| Formula | Space group | Case | experiment | Method | Remark | Result |
|---|---|---|---|---|---|---|
| NO$_{3}$Sr$_{2}$Ta | Cmcm | -3.6% isotropic strain within the (010) plane | - | DFT-PBEsol | doubtful | average high-frequency dielectric constant 6.177; orientationally averaged refractive index in the long-wavelength limit 2.485 |
| V3S4Se2 | P3m1 | - | - | rVV10 | - | B$_{0}$ 41 GPa |
| AlCuGa$_{4}$Te$_{8}$ | P-42m | - | - | DFT-PBEsol | - | min. optical phonon freq. at Γ (imag. as negative) 42.85 cm-1 |
| CuInSn | P4/nmm | - | - | vdW-DF3-opt1 | doubtful: it includes the strain energy of another functional's geometry | ΔE relative to F-43m 4.71 meV/atom |
| HfTa$_{2}$W$_{3}$ | P-3m1 | - | - | DFT-r2SCAN | - | basal-plane ρ$_{e}$-ph at 300 K 18.52 μΩ·cm; 300 K lattice-scattering resistivity along c 23.18 μΩ·cm; EPC constant λ 0.660; electron mean free path at 300 K 4.559 nm |
| InGaY4P6 | Cm | - | - | HISS | - | computed band gap 0.7 eV |
| ZnGa2Te2Se2 | C2 | - | - | PBE0 | - | G$_{H}$ 23.54 GPa; VRH-averaged elastic modulus E 58.39 GPa; maximum zone-centre phonon frequency ω$_{max}$ of the modelled cell 240.6 cm-1; VRH Poisson's ratio 0.240; isotropic aggregate V$_{P}$ 3.608 km s⁻¹; aggregate shear-wave velocity V$_{S}$ 2.109 km s⁻¹ |
| AgAuPd | I4mm | - | - | LAK | - | enthalpy of formation -0.1 eV per atom |
| BaInSr$_{2}$ | I4/mmm | - | - | DFT-PBEsol | without LO-TO splitting | top zone-centre optical mode 107 cm-1 |
| CuO$_{3}$Sr$_{2}$ | Immm | - | volume 14.54 Å³/atom (diffraction) | r2SCAN+rVV10 | - | cell volume per atom 14 Å3/atom |
| Ag$_{2}$BaS$_{4}$Sn | I222 | ε_[010] = -3.6%, uniaxial | unstrained Ag2BaS4Sn (orthorhombic, I222): band gap 1.88 eV (single crystal) | B1WC | - | computed band gap 1.3 eV |
| CdF$_{2}$I$_{2}$Rb$_{2}$ | I4/mmm | - | - | WC | without LO-TO splitting | top zone-centre optical mode 250 cm-1 |
| NScTi | P-6m2 | in the unit cell of ScZrN | - | DFT-HSE06 | - | average DOS within approximately ±0.2 eV of the Fermi level 0.259 states/eV per atom |
| Al$_{2}$AsCuS$_{2}$ | I-4m2 | in the unit cell of CuGa$_{2}$AsS$_{2}$ | - | N12 | without LO-TO splitting | top zone-centre optical mode 447 cm-1 |
| B$_{2}$Nb$_{3}$ | P4/mbm | - | resistivity 45 μΩ cm (300 K) | DFT-r2SCAN | - | bulk resistivity at room temperature 9 μΩ·cm |
| NaMgBN2 | I-4m2 | - | - | MVS | - | computed minimum direct band gap 3.509 eV |
| BaCu2O2 | I41/amd | - | - | DFT-HSE06 | - | computed band gap 2.6 eV |
| GaMnTi | I4mm | - | - | DFT-HSE06 | - | cell volume per atom 13 Å3/atom |
| CuHfIr | Cmcm | -0.8% isotropic strain within the (010) plane | - | DFT-r2SCAN | - | cell volume per atom 16 Å3/atom |
| ordered Cd$_{2}$Sn$_{0.5}$Si$_{0.5}$O$_{4}$ | F-43m | - | - | optB86b-vdW | - | enthalpy of formation -1.6 eV per atom |
| In$_{3}$IrMg$_{3}$Ni$_{2}$ | P-62m | - | - | DFT-PBEsol | without LO-TO splitting | top zone-centre optical mode 322 cm-1 |
| GaTaZr | Imma | - | - | DFT-PBEsol | - | enthalpy of formation -0.3 eV per atom |
| AgTaCl6 | R-3 | -0.75% biaxial strain in the (0001) plane | - | DFT-HSE06 | - | cell volume per atom 27 Å3/atom |
| ordered Sn$_{0.25}$Ge$_{0.75}$S | P3m1 | - | - | rVV10 | - | mass density 3.835 g/cm³; mean NN distance 2.507 Å; unit-cell edge length a 7.349 Å; lattice constant c 4.303 Å; ⟨d⟩ from the S site to its 3 NNs 2.537 Å |